CoVWN4 (Ima2) | r2SCAN meta-GGA | net spin moment 0.02 μB per atom
chalcopyrite LiGaTe2 (I-42d) | HSE06 hybrid DFT | cell volume per atom 30.1 Å³ per atom
CaPbSb2O8 (P-1) | r2SCAN meta-GGA | net spin moment 0.00 μB per atom
Sr2Y2CP2 (P4/nmm) | r²SCAN+rVV10 | mass density 3.57 g/cm3 | energy above the convex hull of competing phases 37 meV atom⁻¹ | cohesive energy per atom 5.02 eV atom⁻¹ | N(E_F) 0.24 per eV per atom
Cs8CrO5(N3)3F (P1), (100) surface, no spin | r²SCAN+rVV10 | specific surface energy 0.22 J/m2
norbergite (Mg3SiO4F2) | r2SCAN meta-GGA | cell volume per atom 10.5 Å³ per atom [observed: volume = 10.38 Å³/atom (296 K, diffraction)]
chromium(II) sulfide (CrS) (P6_3/mmc) | r2SCAN meta-GGA | K_0 94 GPa
AlMo3N5 (Pmc21) | r2SCAN meta-GGA | net spin moment 0.00 μB per atom